Computed values

When Ag2Yb (space group Fd-3m, #227) is calculated with r2SCAN-L, the volume is 21.6 Å³ per atom. In the lab, Ag2Yb (Imma) shows a volume of 22.93 Å³/atom (diffraction).
When C5Cl2BrI2N (space group P21/c) is calculated with rVV10, the volume is 21.6 Å³ per atom.
When ZrHf4S6Se4 (space group P3m1, #156) (at 1 gigapascals) is calculated with HSE06+D3, the volume is 23.0 Å³ per atom.
We ran r2SCAN on HgRb2Se2 (space group C2/m, #12) and found that its volume is 39.6 Å³ per atom.
When TiAgLaO4 (space group P4/nmm, #129) (at 6 gigapascals) is calculated with HSE06, the volume is 12.8 Å³ per atom. As measured, TiAgLaO4 (P4/nmm) at ambient pressure has a volume of 13.31 Å³/atom (diffraction).
When AlCo4Fe2Ge (space group P4/nmm, #129) is calculated with r2SCAN, the volume is 11.4 Å³ per atom.
We ran PBEsol on NiTiSi3 (space group Cmmm, #65) and found that its volume is 14.0 Å³ per atom.
We ran r2SCAN on Na2AgBiS4 (space group P4/n) (P-4 order with 33% unlike pairs) and found that its volume is 23.2 Å³ per atom.